Formula; Symmetry; Case; Method; Remark; Result; expt.
Hf2V3Co(0001) surface; R-3m, No. 166; without spin polarization; DFT-r2SCAN; -; γ_surf 2.89 J/m^2; -
beta-Y2Si2O7; C2/m, No. 12; point defect Ca_i; r2SCAN, against HSE06's band edges; -; "donor energy level below the bottom of the conduction band 0.46 eV; depth of the defect's deepest level from the nearer band edge 1.76 eV"; -
Mg2HgSe3; Cc, No. 9; point defect V_Hg^{0}, Hg-rich growth conditions; r2SCAN+rVV10; -; formation energy E_f 2.96 eV; -
Ti5Ge2Si2; Cmce, No. 64; -; DFT-r2SCAN; the magnetic order is undecided; "maximum local magnetic moment 0.14 Bohr magnetons; magnetization 0.07 T; magnitude of the spin polarisation P at the Fermi energy 9 %; energy by which FM order is favored over the best competing order 2 meV per magnetic atom"; -
K3InAs2; Ibam, No. 72; -; r2SCAN+rVV10; -; volume 32.9 Å^3/atom; -
KTl2BS3; P21/m; -; r2SCAN+rVV10; -; volume 24.7 Å^3/atom; -
β′-Gd2Mo3O12; -; -; DFT-r2SCAN; -; volume 17.1 Å^3/atom; volume = 17.03 Å³/atom (diffraction)
CdSnSb2; I-42d; -; DFT-r2SCAN; -; magnetization M 0.00 μB/atom; -
Ta2N3; P2_1/m, No. 11; without spin polarization; DFT-r2SCAN; -; "ρ_calc 13.43 g/cm3; cohesion energy 7.29 eV per atom; electronic DOS g(EF) 0.319 per eV per atom"; -
Ba2In; Pnma, No. 62; -; DFT-r2SCAN; -; "ρ_calc 4.82 g/cm3; energy relative to competing phases 9 meV/atom; cohesion energy 2.58 eV per atom; electronic DOS g(EF) 1.27 per eV per atom"; -
Y2ZnS4; Pnma, No. 62; -; r2SCAN+rVV10; -; computed smallest direct gap 2.72 eV; -
TaTe2Cl6; P-1, No. 2; -; r2SCAN+rVV10; -; formation energy from the elements -1.22 eV per atom; -
BaSe3; P-42_1m, No. 113; -; r2SCAN+rVV10; -; "ρ_calc 5.49 g/cm3; energy relative to competing phases -41 meV/atom; cohesion energy 3.84 eV per atom"; density = 5.52 g/cm³ (BaS3 type, X-ray powder diffraction)
BaGe2P2(100) surface; P4_2mc, No. 105; -; r2SCAN+rVV10; -; valence band maximum below the vacuum level 2.41 eV; -
Sc10Sb3Te3; P21/m; -; r2SCAN+rVV10; -; volume 22.9 Å^3/atom; -
ZnMoO4; P2/c, No. 13; -; r2SCANh; -; computed band gap 3.40 eV; band gap = 3.17 eV (powder, diffuse reflectance)